DFT results

In experiments on Y2Ti2O7 (Fd-3m), the formation enthalpy is -3874 kJ/mol (298 K). At the PBE+D3 level, pyrochlore Y2Ti2O7 shows a ΔEf of -3.40 eV atom⁻¹.

According to revPBE+D3, NaOsO3 (Pnma) has a ΔEf of -1.21 eV atom⁻¹.

According to r2SCAN+D4, monoclinic K3Nb2AsSe11 (#9) has a ΔEf of -0.85 eV atom⁻¹.

As measured, TiRu (Pm-3m) has a formation enthalpy of -154 kJ/mol (calorimetry). According to DFT-r2SCAN, B2 TiRu has a ΔEf of -0.84 eV atom⁻¹.

According to r2SCAN+D4, tetragonal Heusler Rh2FeSn has a ΔEf of -0.39 eV atom⁻¹.

According to vdW-DF2, gillespite I (BaFeSi4O10) has a ΔEf of -2.82 eV atom⁻¹.

When PtS2 (P-3m1) is measured, the formation enthalpy is -26 kcal/mol (298 K). At the PBE+D3 level, 1T-PtS2 (P-3m1) shows a ΔEf of -0.39 eV atom⁻¹.

When LiAl (Fd-3m) is measured, the formation enthalpy is -48.6 kJ/mol (experimental value quoted from Barin's thermochemical tables). According to PET-OMATPES (a learned potential that was trained on r2SCAN), at its own relaxed structure and not DFT's, β-LiAl has a ΔEf of -0.22 eV atom⁻¹.

According to revPBE+D3, tetragonal Zr2Ag (#139) has a ΔEf of -0.11 eV atom⁻¹.

When SrCO3 (Pnma) is measured, the formation enthalpy is -1220.1 kJ/mol (298 K). According to DFT-r2SCAN, aragonite-type SrCO3 has a ΔEf of -2.46 eV atom⁻¹.

In experiments on IrS2 (Pnma), the formation enthalpy is -138 kJ/mol. According to r2SCAN-L, orthorhombic IrS2 (#62) has a ΔEf of -0.48 eV atom⁻¹.

Experiment gives PtCu3 (Pm-3m) a formation enthalpy of -43.19 kJ/mol (powder, direct synthesis calorimetry). At the r2SCAN+rVV10, corrected for spin-orbit coupling level, L12 PtCu3 shows a ΔEf of -0.14 eV atom⁻¹.

According to vdW-DF3-opt2, monoclinic KBaB5O9 (#14) has a ΔEf of -2.70 eV atom⁻¹.

According to DFT-HSE06, double perovskite Ba2NiWO6 has a ΔEf of -2.51 eV atom⁻¹.

At the vdW-DF2 level, monoclinic Tl2BiP2S7 (#15) shows a ΔEf of -0.43 eV atom⁻¹.

According to HSE06+D3, chalcopyrite AgAlSe2 (#122) has a ΔEf of -0.70 eV atom⁻¹.

At the optB88-vdW level, hexagonal K3SmGa3B12S12I (#182) shows a ΔEf of -0.86 eV atom⁻¹.

Experiment gives GdPt2 (Fd-3m) a formation enthalpy of -299.9 kJ/mol (powder, direct synthesis calorimetry). At the DFT-PBEsol level, cubic GdPt2 (#227) shows a ΔEf of -1.10 eV atom⁻¹.

Experimentally, MnO (Fm-3m) has a formation enthalpy of -385 kJ/mol (cubic, 298 K). According to DFT-PBEsol, rock-salt MnO (Fm-3m) has a ΔEf of -1.20 eV atom⁻¹.

At the vdW-DF-cx level, topaz-OH (Al2SiO4(OH)2) (#62) shows a ΔEf of -2.50 eV atom⁻¹.

As measured, CuSbS2 (Pnma) has a formation enthalpy of -119 kJ/mol (298 K, EMF). According to SCAN, chalcostibite CuSbS2 has a ΔEf of -0.28 eV atom⁻¹.

At the revPBE level, hambergite (Be2(BO3)(OH)) shows a ΔEf of -2.23 eV atom⁻¹.

In experiments on PdAl (phase not stated), the formation enthalpy is -185 kJ/mol. At the MS2 level, B2 PdAl (Pm-3m) shows a ΔEf of -0.90 eV atom⁻¹.

When AlSb (F-43m) is measured, the formation enthalpy is -50.2 kJ/mol, or -0.26 eV/atom. At the r2SCAN+rVV10 level, AlSb (F-43m) shows a ΔEf of -0.24 eV atom⁻¹.

According to r2SCANh, Zr2SnC MAX phase (P63/mmc) has a ΔEf of -0.90 eV atom⁻¹.

According to RPBE, cubic Hf3N4 (#220) has a ΔEf of -1.31 eV atom⁻¹.

In the lab, V3Sn (Pm-3n) shows a formation enthalpy of -66.9 kJ/mol (cubic, 298 K). At the r2SCAN+D3 level, A15 V3Sn (Pm-3n) shows a ΔEf of -0.15 eV atom⁻¹.

Measurements on Cs2CrO4 (Pnma) find a formation enthalpy of -1429 kJ/mol (orthorhombic). At the revPBE+D3 level, orthorhombic Cs2CrO4 (#62) shows a ΔEf of -2.01 eV atom⁻¹.

According to revPBE, sulvanite Cu3VS4 (#215) has a ΔEf of -0.58 eV atom⁻¹.

According to vdW-DF3-opt2, monoclinic Tl2Hg3Te4 (#15) has a ΔEf of -0.16 eV atom⁻¹.

In the lab, HgSe (F-43m) shows a formation enthalpy of -58.6 kJ/mol, or -0.304 eV/atom (sphalerite). According to RPA, tiemannite (HgSe) (on the r2SCAN+rVV10 structure) has a ΔEf of -0.23 eV atom⁻¹.

According to r2SCAN+D4, δ-NaAsSe2 has a ΔEf of -0.64 eV atom⁻¹.